DFT-PBEsol gives lanthanum oxyiodide (space group P4/nmm) a computed smallest direct gap of 3.217 eV. Experimentally, it has an optical gap of 4.82 eV (powder, diffuse reflectance edge).
WC predicts that rock-salt barium oxide has a computed smallest direct gap of 1.855 eV. Measurements on it find a smallest direct gap of 3.98 eV (NaCl type, single crystal, 2 K, direct gap at X point).